scrutinyite-type SnO2, Pd(Sn), 1 out of 8; HSE; calculated maximum gap around the Fermi energy: 3.131 eV; calculated highest occupied to lowest unoccupied eigenvalue gap: 3.131 eV [experiment: SnO2 (Pbcn): band gap 3.74 eV (film, optical transmission)]
Pb2CGe (R3m), N(C), 14.3% N doping; LDA; near-Fermi-level density of states (DOS, window half-width ≈ 0.4 eV): 0.248 states/eV per atom
IrZr2P (P-1), Nb(Zr) (next to 3 Ir and 4 P), 1 out of 16; r²SCAN+SOC; near-Fermi-level density of states (DOS, window half-width ≈ 0.4 eV): 0.600 states/eV per atom
Zn2Sr2P3 (P-1); r²SCAN; unit-cell parameter a: 4.149 Å; unit-cell parameter b: 8.213 Å; cell length c: 9.635 Å
Al2In3P4As (Imm2), (010)-oriented surface, 8.1 Å slab; vdW-DF2; calculated smallest valence-to-conduction band gap at the same k-point: 1.468 eV
Bi2Ba5O2 (C2/m); HSE; calculated Eg: 1.44 eV
Sb2S2Te (R3m), sheet, layer number N = 1; HISS; electron effective mass: 0.22 m0
NiCoTiZrGe2 (Pm); r²SCAN; enthalpy of formation: -0.67 eV per atom
TlCrOsO6 (P312), (11-20) surface, 10.2 Å film; GGA-PBEsol; net spin moment: 0.22 μ_B/atom
Ni2Pt2GeSi (P4mm), neutral Ge(Ni), 24-atom supercell, referenced to the pure elements; GGA-PBEsol; ΔEf: 3.36 eV
B8 AlP, Na(Al), 1 out of 24; r²SCAN; unit-cell parameter a: 3.609 Å; cell length c: 5.735 Å; average nearest-neighbor distance at the 6-coordinate dopant site: 2.675 Å; volumetric strain based on volume per atom: 1.118 %
Sn2Pb4S3Te3 (P3m1), Ga(Sn) (next to 3 S and 3 Te), 1 out of 6; GGA-PBEsol; substitutional energy: 0.59 eV
Sn2ZrS3Se3 (P3m1), P(S) (site 3 of 3), 1 out of 12; HSE06+D3(BJ) (remark: doubtful: it includes the strain energy of another functional's geometry); substitutional energy: 2.28 eV
B2 AlNi (Pm-3m), Mn(Ni), 1 out of 16; r²SCAN; substitutional energy: 1.40 eV
Au5KCs4 (P4/mmm), (110)-oriented surface, 11.7 Å slab; TASK; VBM depth below vacuum: 3.33 eV
K4OBr2 (I4/mmm), (100) surface, 5.1 Å film; GGA-PBEsol; VBM depth below vacuum: 2.71 eV
ZnNdAsO (P4/nmm), (100)-oriented surface, 8.0 Å slab; MACE-MPA-0 (machine-learned potential); surface energy per unit area: 0.90 J/m^2
tetragonal zircon VBiO4 (I41/amd), Co(Bi), 1 out of 8; r²SCAN; total magnetic moment per cell: 4 Bohr magnetons; largest single-site spin moment (m_max): 3.008 Bohr magnetons
Bi3Ba7O2 (I4/mmm), neutral V(Bi) (9-fold site), 24-atom supercell, referenced to the pure elements; HSE (remark: doubtful: it includes the strain energy of another functional's geometry); ΔEf: 3.97 eV
Co2CaSiP (I4mm), (100)-oriented surface, 5.7 Å slab; LDA; near-Fermi-level density of states (DOS, window half-width ≈ 0.2 eV): 0.652 states/eV per atom
Ru2CoNb3Si3 (Amm2); MACE-MPA-0 (machine-learned potential); bulk modulus: 211 GPa
HfNi6Si6 (P6/mmm); HSE; calculated Eg: 0.00 eV
AlIn2PAs2 (P-3m1), (10-10)-oriented surface, 10.0 Å slab; r²SCAN+SOC; near-Fermi-level density of states (DOS, window half-width ≈ 0.2 eV): 0.267 states/eV per atom
Mo5WTa2 (Fmmm); GGA-PBEsol; calculated Eg: 0.00 eV